Calculated properties

r2SCAN predicts that a (11-20)-oriented Ga2AlAs3 surface (P3m1) (d_slab = 4.1 Å) has an ionization potential of 5.62 eV.

HSE06@PBE predicts that a (111) film of Ag2O (about 8 Å thick, with Se for the outermost O) has an ionization potential of 6.09 eV.

HSE06@PBE predicts that the (11-20) surface of BaSrF4 (R-3m) (8.6 Å film) has an ionization potential of 8.24 eV.

PBE predicts that a (11-20)-oriented MgGeN2 surface (R-3m) (d_slab = 4.4 Å) has an ionization potential of 4.14 eV.

revPBE predicts that a (11-20)-oriented Si2GeSn surface (R3m) (4.1 Å thick hydrogen-passivated film) has an ionization potential of 4.92 eV.

PBE predicts that a two-dimensional (2D) nanosheet of InGaSe2 (remark: doubtful) has an ionization potential of 5.97 eV.

HSE06@PBE predicts that a (11-20)-oriented Zn2SSe surface (P3m1) (d_slab = 7.8 Å) has an ionization potential of 6.71 eV.

rev-vdW-DF2 gives a two-dimensional (2D) nanosheet of CdI2-type MgCl2 (4-layer) an ionization potential of 8.17 eV.

PBE0@PBE predicts that a sheet of SnSSe (C2/m) (2 layers) has an ionization potential of 7.05 eV.

PBEsol gives a (100)-oriented In2BAs3 surface (Imm2) (d_slab = 3.9 Å) an ionization potential of 5.01 eV.

PBE predicts that a two-dimensional (2D) nanosheet of As4S3Se3 (remark: doubtful) has an ionization potential of 5.25 eV.

PBE gives a (100)-oriented Sr2HfTiO6 surface (I4/m) (d_slab = 8.5 Å) an ionization potential of 6.01 eV.

HSE06 predicts that a neutral S vacancy (next to 2 Mo and 1 Nb) in a sheet of NbMoReS6 (27-atom cell) has an ionization potential of 6.10 eV.

PBEsol gives a neutral Se-on-S antisite (site 3 of 3) in a sheet of Pt4SeS7 (36-atom cell) (remark: doubtful) an ionization potential of 6.40 eV.

LDA gives a (010)-oriented Pb3Sn2S5 surface (C2/m) (d_slab = 11.7 Å) an ionization potential of 4.49 eV.

r2SCAN predicts that a two-dimensional (2D) nanosheet of GeCr2SiTe6 (R3) (1 monolayer) has an ionization potential of 5.08 eV.

PBE+D3(BJ) predicts that a two-dimensional (2D) nanosheet of Bi2ScSbSe2Te4 (Pm) (2-layer) (remark: doubtful) has an ionization potential of 5.21 eV.

optB88-vdW gives a (110)-oriented beta-SiC surface (6.2 Å thick hydrogen-passivated film) an ionization potential of 5.40 eV.

revPBE gives a (0001)-oriented corundum-type Ga2O3 surface (d_slab = 6.8 Å) an ionization potential of 6.93 eV.

LDA predicts that a sheet of InSe (R3m) (1 layer) has an ionization potential of 6.11 eV.

HSE06@PBE predicts that a sheet of SnPb3O4 (I4mm) (1 layer) (remark: doubtful) has an ionization potential of 5.65 eV.

HSE06 gives a two-dimensional (2D) nanosheet of BiSb3Se3Te3 (Cm) (1 monolayer) (remark: doubtful) an ionization potential of 5.81 eV.

HSE06@PBE gives a (100)-oriented GaAlP2 surface (P-4m2) (d_slab = 5.8 Å) an ionization potential of 6.02 eV.

WC predicts that a (100)-oriented Al2PAs surface (Pmn21) (d_slab = 9.9 Å) has an ionization potential of 5.47 eV.

PW91 gives a two-dimensional (2D) nanosheet of PtTe2 an ionization potential of 4.75 eV.

PBEsol predicts that a (010)-oriented HfZrTi2O8 surface (Imm2) (d_slab = 10.1 Å) has an ionization potential of 7.13 eV.

PBE gives a two-dimensional (2D) nanosheet of PtSSe (P-3m1) (4-layer) an ionization potential of 4.52 eV.

LAK predicts that a (11-20)-oriented CdZnSSe surface (P3m1) (d_slab = 8.1 Å) has an ionization potential of 6.35 eV.

PBE predicts that a (001) slab of TiO2(B) (C2/m) (d_slab = 12.7 Å) has an ionization potential of 6.91 eV. Experimentally, TiO2 (P42/mnm) has an ionisation energy of 7.57 eV (single crystal, (001) face, UPS work function plus XPS valence-band edge).

LDA gives neutral antisite As on the P sublattice (As_P) (site 3 of 5) in a sheet of Ge5SiAsP5 (calculated in a cell of 36 atoms) (remark: doubtful) an ionization potential of 5.84 eV.

PBEsol+D3 predicts that a two-dimensional (2D) nanosheet of BaSnF4 (P4/nmm) (2-layer) has an ionization potential of 5.48 eV.

r2SCAN gives a (11-20)-oriented Sr2H3I surface (P-3m1) (d_slab = 6.4 Å) an ionization potential of 4.09 eV.